Computed values

We ran r2SCAN+SOC on Hf2Ti2NbN5 (space group R-3m, No. 166) (+2.4% isotropic strain within the (0001) plane) and found that its density of states within about 0.2 eV of the Fermi level is 0.366 states/eV per atom.
When RuAl2 (space group Pnma, No. 62) is calculated with DFT-HSE06, the density of states within about 0.4 eV of the Fermi level is 0.311 states/eV per atom, the shear modulus (Hill average) is 93.03 GPa, the Young's modulus (Hill average) is 238.1 GPa, the energy relative to the Fddd structure is 112.5 meV/atom, the Poisson's ratio (Hill average) is 0.280 and the longitudinal speed of sound in a polycrystal is 6.981 km/s.
When ZrFeH (space group Pmma, No. 51) is calculated with SevenNet-l3i5 (machine-learned potential), the lowest optical phonon at the zone centre (negative if imaginary) is 115.8 cm⁻¹.
We ran rev-vdW-DF2 on H5NCl2 (space group Imm2, No. 44) and found that its shear modulus (Hill average) is 5.35 GPa, its Young's modulus (Hill average) is 14.41 GPa and its Poisson's ratio (Hill average) is 0.348.
We ran DFT-HSE06 on In2AlSb3 (space group Cmcm) and found that its computed band gap is 0.0 eV.
When C18H12N2O2 (space group C2, No. 5) (at p = 2 GPa) is calculated with PET-OMat-S+D3(BJ) (machine-learned potential), the volume is 9 Å³ per atom.
We ran HSEsol on PbH3Br (space group Cmc21, No. 36) and found that its computed smallest direct gap is 4.299 eV and its hole mass (harmonic mean over directions) is 1.210 m_e.
When Al2B2P3Sb (space group P3m1) is calculated with DFT-PBEsol, the lowest optical phonon at the zone centre (negative if imaginary) is 17.44 cm⁻¹.
We ran DFT-r2SCAN on CrPt4Ni3 (space group I4/mmm, No. 139) (remark: doubtful) and found that its bulk modulus is 223 GPa.
When GaInO3 (space group Cmcm, No. 63) is calculated with SevenNet-0 (machine-learned potential), the volume is 11 Å³ per atom. In the lab, GaInO3 (P63/mmc) shows a volume of 11.42 Å³/atom (diffraction).
When HfPd2In (space group P4/mmm, No. 123) (+1.6% (001) biaxial strain, out-of-plane dimension fixed) is calculated with DFT-PBEsol, the density of states within about 0.2 eV of the Fermi level is 0.525 states/eV per atom, the mean Fermi velocity is 3.924 10⁵ m/s, the energy relative to the unstrained cell is 8.694 meV/atom and the mean in-plane stress, positive in tension is 4.615 GPa.
We ran r2SCAN+D3(BJ) on W2MoS2Se2Te2 (space group P3m1, No. 156) (+3% isotropic strain within the (0001) plane) and found that its strain normal to the (0001) plane is -1.128 %.
We ran RPA@PBEsol on MnGe2 (space group P4/mmm, No. 123) (FM) (remark: doubtful: it includes the strain energy of another functional's geometry) and found that its formation energy is 0.0 eV per atom.
We ran DFT-PBEsol on FeCo3Pt (space group P21/m, No. 11) (at p = 4 GPa) and found that its density of states within about 0.2 eV of the Fermi level is 0.956 states/eV per atom, its spin polarisation near the Fermi level is -53.19 % and its largest spin moment on one atom is 2.627 μB.
We ran r2SCAN+SOC on CoCl2 (space group Fm-3m) (remark: not the ground state; doubtful: it includes the strain energy of another functional's geometry) and found that its energy relative to the R-3m structure is 384.6 meV/atom.
When ZrMoSi (space group I4/mmm) is calculated with DFT-r2SCAN, the volume is 17 Å³ per atom.
When V2CoNi2Si4 (space group P3m1, No. 156) is calculated with DFT-PBEsol, the bulk modulus is 179 GPa.
We ran DFT-PBEsol on FeAu5Ag2 (space group I4/mmm, No. 139) and found that its lowest optical phonon at the zone centre (negative if imaginary) is 59.43 cm⁻¹.
We ran DFT-r2SCAN on InGaZnO4 (indium gallium zinc oxide) (space group R3m, No. 160) (+3% (11-20) biaxial strain, out-of-plane dimension fixed) and found that its mean electron effective mass is 0.20 electron masses. Experimentally, unstrained InGaZnO4 (amorphous) has an electron mass of 0.34 m_e.
When C11H7N (space group P21, No. 4) (+1.5% isotropic strain within the (001) plane) is calculated with rVV10, the computed smallest direct gap is 2.584 eV.
When SrCuO2 (space group Cmcm, No. 63) (uniaxial strain ∥ [010]: +2%) is calculated with HISS, the net magnetic moment is 0.2 μB per atom.
We ran HSE06+BSE on Ge2Nb2O7 (space group C2/m) and found that its binding energy of the lowest direct exciton is 0.471 eV and its refractive index at 589 nm with excitons is 2.591.
When ordered TiSi0.5Ge0.5O4 (space group Pmma, No. 51) is calculated with DFT-HSE06, the computed smallest direct gap is 2.843 eV.
When Mg2Cd2TeSe3 (space group Fmm2) is calculated with PET-OMAD-S (machine-learned potential), the volume is 29 Å³ per atom.
When Mn2Co3Pt2Ni (space group I-4m2) is calculated with DFT-PBEsol, the net magnetic moment is 1.0 μB per atom.
We ran DFT-HSE06 on ZrIrSi (space group Pnma, No. 62) and found that its computed band gap is 0.0 eV. In the lab, it shows a band gap of 0 eV (a metal, no gap).
When WSSe (space group Pm) (+0.75% uniaxial strain along [001]) is calculated with r2SCAN+D3(BJ), the lattice constant a is 5.593 Å, the lattice constant b is 3.231 Å, the lattice constant c is 12.90 Å, the density is 8.404 g/cm³, the mean distance to the nearest neighbour is 2.446 Å and the shortest distance from S to its first shell of neighbours is 2.398 Å.
When BiGaO2S (space group P4mm, No. 99) is calculated with DFT-HSE06, the computed smallest direct gap is 3.436 eV and the hole mass (harmonic mean over directions) is 0.690 m_e.
When LiIrSi2O6 (space group R3, No. 146) is calculated with DFT-PBEsol, the bulk modulus is 219 GPa.
We ran DFT-PBEsol on Ti2Ru (space group P-3m1, No. 164) and found that its volume is 15 Å³ per atom.
We ran HSEsol on MoMn2Al5 (space group I4/mmm, No. 139) (remark: doubtful) and found that its volume is 14 Å³ per atom.
We ran DFT-PBEsol on Cu2SiSe3 (space group P21/c, No. 14) and found that its volume is 20 Å³ per atom.